Computed values

Crystal; Space group; expt.; Method; Result
NbZn16; Cmcm; -; r2SCAN; bulk modulus B 102 GPa
RbHI; C2/m; -; r²SCAN+rVV10 shifted to the HSE06 gap; "lowest photon energy with direct absorption coefficient α_dir ≥ 1 μm⁻¹ 5.29 eV; calculated excess of the optical onset over the energy gap 0.03 eV; lowest photon energy with direct absorption coefficient α_dir ≥ 10 μm⁻¹ 5.57 eV; absorption coefficient at 589 nm from direct transitions 0.00 per μm; limiting efficiency of a 0.5-micrometre-thick solar cell based on the direct absorption spectrum 0.0 %"
BaSr2RuO6 (barium strontium ruthenium oxide); P21/c, monoclinic; -; HSE06; calculated energy band gap 1.13 eV
La2Zn3Sn; Fmmm; -; r2SCAN; "ρλ along the worst axis 39.4 ×10⁻¹⁶ Ω m²; current spin polarisation P 32 %"
Pd3Cu2B; Cmmm; -; r2SCAN; "number of 4d electrons per palladium atom in filled states 9.3; centre of gravity of the occupied Pd 4d states with respect to the Fermi energy -3.46 eV; number of 3d electrons per copper atom in filled states 9.8; centre of gravity of the occupied Cu 3d states with respect to the Fermi energy -2.32 eV; number of 2p electrons per boron atom in filled states 2.3; centre of gravity of the occupied B 2p states with respect to the Fermi energy -5.09 eV"
K3Ho2YSe6 (potassium holmium yttrium selenide); C2/m, monoclinic; -; r²SCAN+rVV10; "electron effective mass for density of states calculations 1.4 m0; conduction band effective density of states N_c at room temperature 4e+19 cm⁻³; energy separation to the next conduction band 0.38 eV; effective hole mass 0.69 m0; m*_DOS,h 1.4 m0; effective density of states in the valence band at room temperature 4e+19 cm⁻³"
IrPt3Si4 (iridium platinum silicide); Pm, monoclinic; -; r2SCAN; "modulus of rigidity 89.4 GPa; elastic modulus 234 GPa; Poisson's coefficient ν 0.31; density 12.5 g/cm³; bulk modulus B 205 GPa; universal anisotropy index A^U 0.34"
C2H9N4O4PS; P-1, triclinic; -; r²SCAN+rVV10 shifted to the HSE06 gap; "n(0) 1.67; electronic dielectric constant 2.79; index of refraction at 589 nm 1.70; Δn (long-wavelength limit) 0.254; birefringence at 589 nm 0.285; Abbe number (ν_d) 30"
CuKP2Se5; P21/c, monoclinic; -; r²SCAN + spin-orbit coupling; "VB spin splitting 0.00 meV; valence-band spin-splitting strength α_v 0.00 eV Å; conduction-band spin splitting Δ_c 0.00 meV; SOC-induced spin-splitting parameter α (conduction band) 0.00 eV Å"
Cs2RbCrH6 (cesium rubidium chromium hydride); Fm-3m, cubic; -; r2SCAN; largest on-site spin moment (sphere-integrated) 2.19 μB
intermetallic Ta4CoCu; P4/mcc, tetragonal; -; r2SCAN; "mean Ta Bader volume 16.3 Å3; mean Co Bader volume 14.0 Å3; mean Cu Bader volume 14.7 Å3"
intermetallic Sr2Ag2Zn; C2/m, monoclinic; -; r2SCAN; formation energy per atom -0.27 eV atom⁻¹
VMoSe4; P-6m2; -; r²SCAN+rVV10 shifted to the HSE06 gap; "n(0) 3.84; electronic dielectric constant 14.7; index of refraction at 589 nm 4.02; Δn (long-wavelength limit) 0.852; birefringence at 589 nm 0.802; lowest photon energy with direct absorption coefficient α_dir ≥ 1 μm⁻¹ 0.79 eV"
MnO2 (manganese oxide); R-3m, rhombohedral; MnO2 (P42/mnm): volume 9.25 Å³/atom (diffraction); r²SCAN+U+rVV10; average volume per atom 10.5 Å3/atom
Al3Ag2NiZrSc2; Amm2, orthorhombic; -; r2SCAN; "Fermi-level DOS projected onto Sc 3d orbitals (per eV per Sc atom) 0.90; Fermi-level DOS projected onto Zr 4d orbitals (per eV per Zr atom) 1.20; Fermi-level DOS projected onto Ni 3d orbitals (per eV per Ni atom) 0.30; Fermi-level DOS projected onto Ag 4d orbitals (per eV per Ag atom) 0.082; Fermi-level DOS projected onto Al 3p orbitals (per eV per Al atom) 0.35"
CuC3N3H4Cl; P-1, triclinic; -; r²SCAN+rVV10; "first-order pressure coefficient of the electronic gap 88.3 meV/GPa; calculated hydrostatic deformation potential of the gap (dE_g/dlnV) -1.34 eV; calculated volume deformation potential of the minimum direct band gap -0.64 eV; bulk modulus B 15.2 GPa"